First-principles data

With GFN1-xTB (tight binding), we obtain for 3R-MoSSe (remark: doubtful: it relaxed to a cell whose proportions differ from the given one's by over 8%) a calculated smallest valence-to-conduction band gap at the same k-point of 1.319 eV.

With LDA, we obtain for Al₇As₅P₂ (space group R3m, rhombohedral) a harmonic mean of the directional hole effective masses of 0.278 m₀.

Calculations on O₂SnZn (space group P4mm, tetragonal) with vdW-DF-cx (remark: doubtful) yield a harmonic mean of the directional hole effective masses of 1.575 m₀.

With GGA-PBEsol, we obtain for Pb6Sn2Se3Te5 (space group Amm2) (+0.5% biaxial strain in the (001) plane) an elastic strain energy of 0.622 meV per atom and a mean in-plane stress (negative in compression) of 0.661 GPa.

With HSE06@PBE, we obtain for SrCaGaNbO6 (space group I-4) a calculated electronic band gap of 5.6 eV.

With GGA-PBEsol, we obtain for Hf₃N₅Zr₂ (space group R3̄m, rhombohedral) (+2% uniaxial strain along [1-100]) an electronic DOS in a window of about ±0.2 eV centered on the Fermi energy of 0.322 states/eV per atom, an elastic strain energy of 5.017 meV per atom and a uniaxial stress (tension positive) of 7.124 GPa.

Calculations on hexagonal close-packed Al (started as hcp) with r²SCAN yield an electronic DOS in a window of about ±0.2 eV centered on the Fermi energy of 0.390 states/eV per atom, a ⟨vF⟩ of 15.04 10⁵ m/s, an arithmetic mean of the Voigt and Reuss shear moduli of 30.11 GPa, a polycrystalline Young's modulus (Hill) of 81.21 GPa, an elastic modulus C11 of 142.6 GPa and an elastic modulus C12 of 66.19 GPa. Experiment gives Al (Fm-3m) a shear modulus of 26.1 GPa. Experiment gives Al (fcc, Fm-3m) a Young's modulus of 68.9 GPa (298 K).

With PET-OMat-S (machine-learned potential), we obtain for HfLaO₆Ta (space group P312, trigonal) (remark: without LO-TO splitting) a highest phonon wavenumber at q = 0 (without LO–TO splitting) of 714 cm^-1.

Calculations on BiO₆ScTi₂ (space group R3, rhombohedral) with PET-OMat-S (machine-learned potential) yield a bulk elastic modulus of 151 GPa.

With LDA, we obtain for O₈P₂Te (space group Pnnm, orthorhombic) a calculated electronic band gap of 0.0 eV.

With GGA-PBE, we obtain for a free-standing 2D crystal of HfSe₈Sn₂Zr (-2.4% uniaxial strain in its plane, at right angles to a shortest lattice vector) a vacuum work function of 5.7 eV.

Calculations on beta-SeSn (+0.75% biaxial strain in the (010) plane) with rev-vdW-DF2 yield a maximum first-shell Sn–neighbour separation r_max of 3.046 Å and an out-of-plane strain normal to (010) of -0.120 %.

With GGA-PBE, we obtain for Er₄Ga₆Ni₇ (space group Im3̄m, cubic) a unit cell dimension a of 8.178 Å.

With MACE-MPA-0 (machine-learned potential), we obtain for CdFe₄P₄S (space group I4/mmm, tetragonal) an arithmetic mean of the Voigt and Reuss shear moduli of 14.99 GPa, a polycrystalline Young's modulus (Hill) of 40.70 GPa, an elastic modulus C11 of 67.92 GPa, an elastic modulus C12 of 8.61 GPa, an elastic modulus C13 of 59.47 GPa and an elastic modulus C33 of 168.6 GPa.

Calculations on Sn₂Sr (space group P6/mmm, hexagonal) with PBEsol+D3(BJ) yield an electronic DOS in a window of about ±0.2 eV centered on the Fermi energy of 0.483 states/eV per atom, an elastic modulus C11 of 48.00 GPa, an elastic modulus C12 of 57.77 GPa, an elastic modulus C13 of 31.66 GPa, an elastic modulus C33 of 22.55 GPa and an elastic modulus C44 of 23.16 GPa.

Calculations on AsIn₄P₃ (space group R3̄m, rhombohedral) with GFN1-xTB (tight binding) yield a lowest zone-center optical phonon frequency (negative if imaginary) of 88.36 cm^-1.

Calculations on Hf₂S₅Se₃W₂ (space group P3m1, trigonal) (on the lattice of W2Mo2S5Se3) with PBE+D3(BJ) yield a ⟨dNN⟩ of 2.489 Å and a ⟨dNN⟩ (Hf site, 6-fold coordination) of 2.581 Å.

With GGA-PBE, we obtain for CuInO2 (space group P4mm) a formation energy from the elements of -0.7 eV/atom.

Calculations on Cd₂SeTe (space group R3̄m, rhombohedral) with SCAN yield an electronic DOS in a window of about ±0.2 eV centered on the Fermi energy of 0.273 states/eV per atom and a ⟨vF⟩ of 4.224 10⁵ m/s.

With GGA-PBE, we obtain for InCu3O2 (space group P2) (+3.6% biaxial strain in the (001) plane) an atomic volume of 16 Å3/atom.

Calculations on AgBiCuNi (space group P3m1, trigonal) (on the lattice of AgAuCuBi) with WC (remark: doubtful) yield a ⟨vF⟩ of 5.656 10⁵ m/s.

With GGA-PBE, we obtain for a sheet of GeS (+1.5% uniaxial strain along a shortest lattice vector, other dimensions held) an elastic strain energy of 1.016 meV per atom and a uniaxial stress (tension positive) of 0.599 N/m.

Calculations on MgCd2ZnS4 (space group P3m1) with mBJ yield a harmonic mean of the directional hole effective masses of 0.802 m₀.

Calculations on CNa₄PbTe (space group R3m, rhombohedral) with GGA-PBE yield a D_calc of 3.150 g/cm^3, a ⟨dNN⟩ of 2.674 Å, a unit cell dimension a of 4.946 Å, a unit-cell parameter c of 32.75 Å and an average first-shell bond length around the Na site of 3.029 Å.